Simulation summary

* TaMoAs2I2 (space group Cm), -2% [010] uniaxial strain: PBE+D3(BJ) (remark: doubtful) DOS within ~0.2 eV of E_F 0.398 states/eV per atom
* IrCu (space group P-6m2): PBEsol DOS within ~0.2 eV of E_F 1.205 states/eV per atom, Fermi-surface average of v_F 3.083 10⁵ m/s
* FeCo2Te4 (space group C2/m): WC DOS within ~0.2 eV of E_F 0.706 states/eV per atom, near-E_F spin polarization -14.45 %, largest atomic spin magnetic moment 1.227 Bohr magnetons
* MoReSe4, 2D sheet, at the lattice parameters of MoReS4: PBE DOS within ~0.2 eV of E_F 0.367 states/eV per atom
* karelianite (vanadium(III) oxide): RPBE (remark: doubtful) DOS within ~0.2 eV of E_F 0.259 states/eV per atom, near-E_F spin polarization 34.02 %
* Ba2CuSe3 (space group P-6), at 4.5 GPa: LDA (remark: doubtful: the average over energy may be far from the value at the Fermi level itself, and can even change the other way) DOS within ~0.2 eV of E_F 0.948 states/eV per atom
* KBiRu2O6 (space group P4/mmm): WC DOS within ~0.2 eV of E_F 0.519 states/eV per atom
* ZrMoN2 (space group P-3m1): SCAN (remark: doubtful) DOS within ~0.2 eV of E_F 0.298 states/eV per atom
* delta-tungsten mononitride, -1.5% biaxial strain parallel to (0001): r²SCAN DOS within ~0.2 eV of E_F 0.482 states/eV per atom, Fermi-surface average of v_F 7.530 10⁵ m/s, total energy per atom referenced to zero strain 8.350 meV per atom, average in-plane stress (σ_xx + σ_yy)/2 (tensile > 0) -9.912 GPa
* diplatinum silicide (Pt2Si) (space group P-62m), +1.2% [0001] uniaxial strain: r2SCAN+rVV10 DOS within ~0.2 eV of E_F 0.197 states/eV per atom, total energy per atom referenced to zero strain 0.721 meV per atom, uniaxial stress (tension positive) 1.410 GPa
* NiOCl, 2D sheet: PBEsol DOS within ~0.2 eV of E_F 0.698 states/eV per atom, near-E_F spin polarization 24.88 %
* TiCo2Al (space group P4/mmm), -3% [001] uniaxial strain: LDA DOS within ~0.2 eV of E_F 0.832 states/eV per atom, Fermi-surface average of v_F 2.670 10⁵ m/s, near-E_F spin polarization -1.25 %, largest atomic spin magnetic moment 0.094 Bohr magnetons, total energy per atom referenced to zero strain 7.092 meV per atom, uniaxial stress (tension positive) -6.400 GPa [lab value: unstrained TiCo2Al (Fm-3m): ordered moment = 0.35 μB (for Co)]